{"compound": "L10 iron platinum", "experiment": "volume 13.80 Å³/atom (diffraction)", "method": "DFT-PBEsol", "volume [Å^3/atom]": 13.3}
{"compound": "Ba3Gd2P4S16", "space_group": "Pbcn", "experiment": "volume 24.87 Å³/atom (293 K, diffraction)", "method": "BEEF-vdW", "volume [Å^3/atom]": 26.5}
{"compound": "SrTa2O6", "space_group": "Pnma", "experiment": "volume 13.12 Å³/atom (diffraction)", "method": "AM05", "volume [Å^3/atom]": 13.1}
{"compound": "hexagonal Co3Nb", "space_group": "P6_3mc, No. 186", "method": "vdW-DF2", "volume [Å^3/atom]": 13.2}
{"compound": "Ba3V4O13", "space_group": "C2/c", "experiment": "volume 16.68 Å³/atom (diffraction)", "method": "DFT-r2SCAN", "volume [Å^3/atom]": 16.9}
{"compound": "manganese(II) aluminate spinel", "method": "SCAN", "volume [Å^3/atom]": 9.8}
{"compound": "cubic cerium monosulfide", "space_group": "Fm-3m, No. 225", "experiment": "volume 24.11 Å³/atom (diffraction)", "method": "rev-vdW-DF2", "volume [Å^3/atom]": 22.8}
{"compound": "orthorhombic PbFeO4B", "space_group": "Pnma, No. 62", "experiment": "volume 12.43 Å³/atom (diffraction)", "method": "HSE06+D3", "volume [Å^3/atom]": 12.3}
{"compound": "orthorhombic molybdenum boron carbide", "space_group": "Cmcm, No. 63", "method": "PBE0", "volume [Å^3/atom]": 10.1}
{"compound": "wurtzite silver monoiodide", "experiment": "volume 34.03 Å³/atom (diffraction)", "method": "rVV10", "volume [Å^3/atom]": 36.2}
{"compound": "hexagonal La5Ge3", "space_group": "P6_3/mcm, No. 193", "method": "MACE-MPA-0 (a learned potential that was trained on PBE), at its own relaxed structure and not DFT's", "volume [Å^3/atom]": 29.9}
{"compound": "monoclinic gallium chloride", "space_group": "C2/m, No. 12", "experiment": "volume 29.31 Å³/atom (diffraction)", "method": "optB88-vdW", "volume [Å^3/atom]": 28.7}
{"compound": "defect chalcopyrite cadmium indium telluride", "experiment": "volume 34.10 Å³/atom (diffraction)", "method": "DFT-PBEsol", "volume [Å^3/atom]": 34.5}
{"compound": "Heusler MnCo2Ge", "method": "DFT-PBE", "volume [Å^3/atom]": 11.8}
{"compound": "PdGa", "space_group": "P213", "experiment": "volume 14.68 Å³/atom (295 K, diffraction)", "method": "MACE-MPA-0 (a learned potential that was trained on PBE), at its own relaxed structure and not DFT's", "volume [Å^3/atom]": 15.2}
{"compound": "1T-platinum disulphide", "experiment": "volume 18.26 Å³/atom (diffraction)", "method": "revPBE+D3", "volume [Å^3/atom]": 16.4}
{"compound": "rhombohedral indium trifluoride", "space_group": "R-3c, No. 167", "experiment": "volume 15.19 Å³/atom (diffraction)", "method": "vdW-DF2", "volume [Å^3/atom]": 15.5}
{"compound": "jeppeite (potassium hexatitanate)", "experiment": "volume 12.73 Å³/atom (diffraction)", "method": "r²SCAN+rVV10", "volume [Å^3/atom]": 12.6}
{"compound": "Na2SiO3", "space_group": "Cmc21", "experiment": "volume 12.58 Å³/atom (diffraction)", "method": "DFT-r2SCAN", "volume [Å^3/atom]": 12.8}
{"compound": "trigonal Cu2BaGeS4", "space_group": "P3_121, No. 152", "experiment": "Cu2BaGeS4 (P31): volume 21.65 Å³/atom (diffraction)", "method": "DFT (LDA)", "volume [Å^3/atom]": 20.3}
{"compound": "rock-salt silver monochloride", "space_group": "Fm-3m, No. 225", "experiment": "volume 21.33 Å³/atom (diffraction)", "method": "AM05", "volume [Å^3/atom]": 20.6}
{"compound": "monoclinic Cr2K3P3S12", "space_group": "P2_1/c, No. 14", "experiment": "volume 26.15 Å³/atom (diffraction)", "method": "optB88-vdW", "remark": "it relaxed far from the starting structure", "volume [Å^3/atom]": 25.7}
{"compound": "hexagonal GaPtMn", "space_group": "P6_3/mmc, No. 194", "experiment": "volume 15.08 Å³/atom (diffraction)", "method": "HSE06+D3", "volume [Å^3/atom]": 14.7}
{"compound": "orthorhombic ZnGd2BaO5", "space_group": "Pnma, No. 62", "experiment": "volume 14.34 Å³/atom (diffraction)", "method": "DFT (LDA)", "volume [Å^3/atom]": 13.5}
{"compound": "tetragonal EuLi2GeS4", "space_group": "I-42m, No. 121", "method": "DFT-HSE06", "volume [Å^3/atom]": 20.8}
{"compound": "β-tripotassium hexafluoroaluminate", "method": "r²SCANh", "volume [Å^3/atom]": 15.0}
{"compound": "Ni2ZrAl", "space_group": "Fm-3m", "method": "optB86b-vdW", "volume [Å^3/atom]": 14.1}
{"compound": "α-MoSi2", "space_group": "I4/mmm", "experiment": "volume 13.42 Å³/atom (diffraction)", "method": "DFT-r2SCAN", "volume [Å^3/atom]": 13.4}
{"compound": "CrB-type yttrium monosilicide", "space_group": "Cmcm, No. 63", "method": "DFT-r2SCAN", "volume [Å^3/atom]": 21.7}
{"compound": "A-type dipraseodymium trioxide", "space_group": "P-3m1, No. 164", "experiment": "Pr2O3 (P321): volume 15.40 Å³/atom (diffraction)", "method": "MS2", "volume [Å^3/atom]": 15.6}
{"compound": "α-stannous selenide", "experiment": "SnSe (Fm-3m): volume 27.27 Å³/atom (diffraction)", "method": "PBE+D3", "volume [Å^3/atom]": 26.2}
{"compound": "tetragonal vanadyl molybdate", "space_group": "P4/n, No. 85", "experiment": "volume 13.30 Å³/atom (diffraction)", "method": "r²SCANh", "volume [Å^3/atom]": 13.4}